Calculated properties

| Formula | Space group | System | observed | Theory | Result |
|---|---|---|---|---|---|
| MnP-type nickel monosilicide | #62 | shear strain of +6.75% between the [010] and [100] directions | - | LDA | density of electronic states g(E) within roughly 0.2 eV on either side of the Fermi level 0.259 states/eV per atom; strain-induced change in total energy 24.12 meV per atom; tangential stress 9.848 GPa |
| SnGeO4 | Cmmm | - | - | LDA | volume per atom 10.5 Å³/atom |
| Ca<sub>4</sub>PSbO | #107 | - | - | MACE-MPA-0 (machine-learned potential) | volume per atom 24.5 Å³/atom |
| KMo<sub>3</sub>Se<sub>3</sub> | #176 | - | - | PBE | volume per atom 24.0 Å³/atom |
| RuCoSi<sub>4</sub> | #166 | - | - | PBE | density of electronic states g(E) within roughly 0.2 eV on either side of the Fermi level 0.333 states/eV per atom |
| NaCl-type sodium bromide | - | -0.75% (111) biaxial strain | unstrained NaBr (Fm-3m): volume = 26.65 Å³/atom (305 K, diffraction) | PBE | volume per atom 27.1 Å³/atom |
| Cu<sub>2</sub>CoNi | #10 | - | - | PBE | density ρ 8.852 g/cc; mean nearest-neighbor separation 2.448 Å; lattice constant a 2.451 Å; unit-cell edge length b 4.218 Å; c-axis length 4.455 Å; angle β between the conventional lattice vectors a and c 94.58 deg |
| Zr<sub>3</sub>TiN<sub>4</sub> | #166 | -2% (0001) biaxial strain | - | PBEsol | volume per atom 10.9 Å³/atom |